Calculated properties

At the r²SCAN level, BaCO3 (C2/c) shows a volume of 16 Å³/atom. Measurements on BaCO3 (Pnma) find a volume of 15.19 Å³/atom (diffraction).